Calculated properties

DFT-HSE06 run on LiCuClBr (P3m1), (11-20) facet, 3.9 Å film finished: electron affinity = 2.2 eV
DFT-PBE run on Ca2Ti2O5S (Amm2) finished: V/N = 14 Å³ per atom
DFT-r2SCAN run on trigonal BaSi2 (P-3m1) finished: ΔEf = -0.4 eV per atom [expt.: BaSi2 (Pnma): formation enthalpy -140 kJ/mol (powder, Knudsen effusion vapour pressures)]
DFT-PBEsol run on platinum (Fm-3m), (110) facet, 12.5 Å film finished: DOS within ~0.2 eV of EF = 1.807 states/eV per atom
DFT-PBEsol run on HfSnO4 (Cmmm), (100) facet, 13.6 Å film finished: electron affinity = 6.0 eV
DFT (LDA) run on BN (P-6m2) finished: calculated lowest direct bandgap = 4.265 eV [expt.: BN (hexagonal layered, P63/mmc): smallest direct gap 6.36 eV (film, 300 K, photocurrent excitation spectroscopy)]
r2SCAN+D3(BJ) run on ordered Sb2Se0.25S2.75 (Pm) (remark: doubtful: it includes the strain energy of another functional's geometry) finished: Sb2Se3–Sb2S3 mixing energy (Pnma endmembers as reference) = 0.950 meV/atom
DFT-PBE run on w-indium nitride, (11-20) facet, 5.4 Å film finished: electron affinity = 4.8 eV [expt.: InN (P63mc): electron affinity 5.8 eV (approximate)]
WC run on Sn4S5Se3, sheet (remark: doubtful) finished: IP = 6.1 eV
DFT-PBE run on PtNiCu2 (Pmm2) finished: DOS within ~0.2 eV of EF = 0.984 states/eV per atom, Fermi-surface average of vF = 2.758 10⁵ m/s
DFT-PBE run on Cu2Sb-type MnAlGe (P4/nmm), (001) surface, 17.5 Å film finished: workfunction = 4.4 eV
DFT-r2SCAN run on InGaSe3 (R32), Al-for-Ga substitution, 1 in 6 (remark: doubtful: the average over energy may be far from the value at the Fermi level itself, and can even change the other way) finished: DOS within ~0.4 eV of EF = 0.250 states/eV per atom
DFT-PBEsol run on gamma′-Ni3Al (Pm-3m) finished: total magnetic moment per atom = 0.2 μB/atom [expt.: saturation moment per atom 0.0563 μB (magnetization measurement)]
HSE06@PBE run on B1 calcium selenide, neutral interstitial Se, 32-atom cell finished: calculated maximum gap around the Fermi energy = 2.827 eV, calculated E_LUMO − E_HOMO = 2.827 eV [expt.: undoped CaSe (NaCl type, Fm-3m): band gap 3.85 eV (single crystal, 2 K, indirect, X conduction band to Γ valence band)]
vdW-DF2 run on ordered AlP0.4As0.6 (R3m), (11-20) facet, 8.0 Å film finished: electron affinity = 4.1 eV
DFT-r2SCAN run on CdS (P63mc), Se substituting for S (site 2 of 4), 1 in 24 finished: calculated maximum gap around the Fermi energy = 1.449 eV, calculated E_LUMO − E_HOMO = 1.449 eV [expt.: undoped CdS (zincblende, F-43m): band gap 2.53 eV (0 K, direct)]
HSE06@PBE run on ZnGeN2 (P21/c), (010) surface, 15.9 Å film finished: IP = 6.8 eV
MACE-MPA-0 (machine-learned potential) run on MgZnSi2O6 (R3) finished: C44 = 55.94 GPa, highest Γ-point phonon frequency of the simulation cell = 749.5 cm-1, νH = 0.285, speed of sound (longitudinal, polycrystalline) = 8.253 km s⁻¹, speed of sound (shear waves, polycrystal) = 4.524 km s⁻¹, Debye characteristic temperature from elastic data = 717.1 K
DFT-PBE run on zincblende indium bismuthide, (110) facet, 19.3 Å film (remark: doubtful) finished: DOS within ~0.2 eV of EF = 0.066 states/eV per atom
rev-vdW-DF2 run on H5As2PO10 (P-1) finished: ΔEf = -1.3 eV per atom
PET-OMat-S (machine-learned potential) run on ordered Sn0.125Si0.375Ge0.5 (P-43m), neutral interstitial Si, 32-atom cell, from the pure elements finished: E_f = 3.2 eV
PET-MAD-S 1.6 (machine-learned potential) run on VTaC2 (R-3m), (10-10) facet, 4.4 Å film finished: surface energy = 3.8 J m-2
revPBE run on delta-MoN (P63mc), Bi substituting for Mo (site 2 of 2), 1 in 16 finished: DOS within ~0.4 eV of EF = 0.452 states/eV per atom
r2SCAN+D3(BJ) run on ordered WS0.25Se1.75 (Cm), ultrathin sheet, 1 layer finished: energy of cleavage = 0.4 J m-2
MACE-MPA-0+D3(BJ) (machine-learned potential) run on Ba2ZrSnO6 (P4/mmm) finished: V/N = 15 Å³ per atom
DFT (LDA) run on Hf4CN3 (Pm-3m) finished: ΔEf = -2.0 eV per atom
PBE+D3(BJ) run on ordered AlSe0.5S0.5 (R3m), ultrathin sheet, 2 layers finished: calculated lowest direct bandgap = 2.516 eV
PET-OMAD-S+D3(BJ) (machine-learned potential) run on SrCaTi2O6 (I-42m), (100) facet, 8.1 Å film finished: surface energy = 1.6 J m-2
PBE+D3(BJ) run on W2SSe3 (P3m1), neutral Se vacancy (site 3 of 3), 24-atom cell finished: average outward relaxation of the first-neighbor shell around the defect = -0.079 Å, largest displacement of a host atom = 0.099 Å
DFT-r2SCAN run on LuNbO4 (I41/amd), (110) surface, 7.6 Å film (remark: doubtful: it includes the strain energy of another functional's geometry) finished: surface energy = 0.9 J m-2
DFT-PBE run on VNbSe4 (P-6m2), neutral Nb vacancy, 24-atom cell finished: DOS within ~0.4 eV of EF = 0.506 states/eV per atom, DOS spin polarization near EF = -13.83 %, total magnetic moment per cell = 3.221 Bohr magnetons, maximum local spin moment = 1.072 Bohr magnetons
SCAN run on Cd2Sn2GeO8 (P-1), vanadium-for-Sn substitution, 1 in 4 finished: total magnetic moment per cell = 1 Bohr magnetons, maximum local spin moment = 1.008 Bohr magnetons